Simulation summary

* Ir3FeHf2 (#65), uniaxially strained by -0.75% along [001]: GGA-PBEsol calculated band gap 0.00 eV
* C6H10F6N2Si (#13), at 8 GPa: r2SCAN+rVV10 volume 7.4 Å³ per atom [experiment: C6H10F6N2Si (P2/c) at ambient pressure: volume 9.40 Å³/atom (100 K, diffraction)]
* MoW2ZrSi4 (#12): RPA@r2SCAN (remark: doubtful: it includes the strain energy of another functional's geometry) energy of formation 0.03 eV per atom
* tantalum disulphide (TaS2) (#160), at 6 GPa: r2SCAN+D3(BJ) density of states within about 0.2 eV of the Fermi level 0.711 states/eV per atom, mean Fermi velocity 2.957 10⁵ m/s
* Mo5CrTa6 (#71), biaxially strained by +3% in the (010) plane: r2SCAN meta-GGA density of states within about 0.4 eV of the Fermi level 0.818 states/eV per atom, energy relative to the unstrained cell 35.34 meV/atom, mean in-plane stress, positive in tension 11.15 GPa
* Pt5Rh (#123): GGA-PBEsol density of states within about 0.2 eV of the Fermi level 1.777 states/eV per atom
* Ti3Co13 (P-6m2), at 8 GPa: MACE-MPA-0 (machine-learned potential) volume 11.1 Å³ per atom
* Pb3SeO6 (#148): WC hole mass (harmonic mean over directions) 1.062 m_e
* Al5CuFeLa (#44): SCAN density of states within about 0.2 eV of the Fermi level 0.477 states/eV per atom
* W2Ti2HfN5 (#160): SCAN+rVV10 (remark: doubtful: it includes the strain energy of another functional's geometry) energy of formation -1.15 eV per atom
* Ag2CaS2 (#164), at 10 GPa: r2SCAN meta-GGA mean electron mass 0.22 electron masses
* C16H30Si2 (#2), at 2 GPa: r2SCAN+D3(BJ) volume 7.8 Å³ per atom [experiment: C16H30Si2 (P-1) at ambient pressure: volume 9.78 Å³/atom (178 K, diffraction)]
* C10H4N4S4 (P21/c): r2SCAN meta-GGA calculated smallest direct gap 1.699 eV [experiment: optical gap 2.61 eV (powder, diffuse reflectance)]
* CaY2Au2AgIn3 (Cm): PET-MAD-S 1.6 (machine-learned potential) shear modulus (Hill average) 29.88 GPa, Young's modulus (Hill average) 78.13 GPa, highest zone-centre vibration of the computed cell 189.0 cm⁻¹, energy relative to the Amm2 order -4.100 meV/atom, Poisson's ratio (Hill average) 0.308, longitudinal speed of sound in a polycrystal 3.557 km/s
* Ge2Si3C7 (Amm2): rev-vdW-DF2 volume 13.4 Å³ per atom
* MoTiV2S8 (#25): r2SCAN meta-GGA (remark: doubtful: it includes the strain energy of another functional's geometry) energy of formation -1.08 eV per atom
* R-diniobium pentoxide, uniaxially strained by +2.4% along [001]: PET-OMat-S+D3(BJ) (machine-learned potential) energy relative to the unstrained cell 4.130 meV/atom, uniaxial stress, positive in tension 3.527 GPa
* Cu2Ag2EuLaGe4 (#21), keeping the SrEuAg2Cu2Ge4 lattice: r2SCAN meta-GGA calculated band gap 0.00 eV
* Ta3TiCr2Pt2 (I4mm): GGA-PBEsol bulk modulus 236 GPa
* Fe6AlGe (P4/mmm): PET-OMat-S (machine-learned potential) lowest optical phonon at the zone centre (negative if imaginary) 150.2 cm⁻¹
* titanium(IV) selenide (TiSe2) (#60): r2SCAN meta-GGA volume 22.1 Å³ per atom [experiment: TiSe2 (P-3m1): volume 21.60 Å³/atom (diffraction)]
* SiGe (#115): GGA-PBEsol elastic Debye temperature 447.3 K
* ZnCo2W (#123), biaxially strained by -1.6% in the (001) plane: rMS-RPBEl density of states within about 0.2 eV of the Fermi level 0.619 states/eV per atom, mean Fermi velocity 4.567 10⁵ m/s, energy relative to the unstrained cell 5.695 meV/atom, mean in-plane stress, positive in tension -4.194 GPa
* HgCuAgGeSe4 (#40), uniaxially strained by -2.4% along [100]: HSE06 hybrid DFT density of states within about 0.4 eV of the Fermi level 0.238 states/eV per atom
* ZrTa2Fe3 (P4/mmm), spins alternating (100) planes: GGA-PBEsol volume 14.4 Å³ per atom
* Sn2TiWS8 (#12): GGA-PBEsol density of states within about 0.4 eV of the Fermi level 0.426 states/eV per atom
* ScBr2I (#12), biaxially strained by -1.2% in the (001) plane: RS-DDH calculated band gap 4.20 eV
* Mg4BeSe5 (#82): GGA-PBEsol volume 24.0 Å³ per atom
* Ti3ZnLi2O8 (#198): r2SCAN meta-GGA volume 10.4 Å³ per atom
* Rb2I3BrF2 (#107): N12 volume 35.1 Å³ per atom
* Ge2SeTe, nanosheet: GGA-PBEsol calculated band gap 0.59 eV
* V6CSb (#148): HSE06 hybrid DFT volume 13.0 Å³ per atom